Simulation summary

ordered Cs<sub>0.25</sub>K<sub>0.75</sub>HgSb [P2/m], +4.5% uniaxial strain along [100], other dimensions held by PET-OMat-S (machine-learned potential) → elastic strain energy 12.46 meV atom⁻¹, uniaxial stress (tension positive) 2.179 GPa
TaW2Nb [F-43m] by r2SCAN → V/N 16.8 Å³ per atom
ordered Mg<sub>0.5</sub>Cd<sub>0.5</sub>Te [P3m1] by PET-OMAD-S (machine-learned potential) → V/N 33.8 Å³ per atom
GaSn [P6<sub>3</sub>mc] by WC → total density of states (TDOS) at E<sub>F</sub> 0.409 states/eV per atom, average electron speed at the Fermi level 8.853 10⁵ m/s
S<sub>5</sub>Ta<sub>2</sub> [I4/mmm] by PBE → E<sub>form</sub> -0.54 eV atom⁻¹
BiMo<sub>2</sub>O<sub>6</sub>Tl [Pmm2], -1.5% biaxial strain in the (100) plane by r2SCAN+rVV10 → electronic density of states near the Fermi level (within about 0.2 eV) 0.261 states/eV per atom, average in-plane normal stress (+ tensile, − compressive) -6.055 GPa
B<sub>6</sub>Mo<sub>2</sub>Ti [R-3m] by r2SCAN (remark: doubtful: it includes the strain energy of another functional's geometry) → E<sub>form</sub> -0.58 eV atom⁻¹
In<sub>2</sub>P<sub>3</sub>Tl [P3m1], +3% uniaxial strain along [1-100] by PBEsol → ⟨ε<sub>⊥</sub>⟩ -0.829 %
CoSi<sub>2</sub> [P-3m1], on the lattice of CoGe2 by PBE → magnetic moment 0.11 μ_B/atom
hexagonal HgO [P3121] by HSE06 → theoretical band gap E<sub>g</sub> 2.24 eV; vs experiment: HgO (Pnma): band gap 2.15 eV (300 K)
NbSTe [P-6m2], on the lattice of ReSTe by r2SCAN+D3(BJ) → mean nearest-neighbour (NN) spacing 2.623 Å, ⟨d<sub>NN</sub>⟩ (Nb site, 6-fold coordination) 2.623 Å
Hf<sub>2</sub>N [P4<sub>2</sub>/mnm], +2.4% biaxial strain in the (110) plane by PET-OMat-S (machine-learned potential) → V/N 16.0 Å³ per atom
CNb<sub>2</sub>Pb [P6<sub>3</sub>/mmc] by LDA (remark: doubtful: it includes the strain energy of another functional's geometry) → E<sub>form</sub> -0.36 eV atom⁻¹
wurtzite AlN [P63mc], +0.75% biaxial strain in the (0001) plane by SevenNet-l3i5 (machine-learned potential) → V/N 10.7 Å³ per atom; vs experiment: unstrained AlN (P63mc): volume 10.43 Å³/atom (diffraction)
Co<sub>3</sub>Fe<sub>3</sub>Ni<sub>4</sub> [P4mm], -2% uniaxial strain along [001] by PBE → lattice constant a 2.513 Å, lattice constant c 17.53 Å, mass per unit volume 8.687 g/cm3, mean nearest-neighbour (NN) spacing 2.481 Å, minimum first-shell distance around Fe 2.504 Å, longest Fe bond length in the first coordination shell 2.525 Å
ordered Hf<sub>0.5</sub>Ti<sub>0.5</sub>N [P4/mmm], -1.6% uniaxial strain along [110] by PBEsol → ⟨ε<sub>⊥</sub>⟩ 0.242 %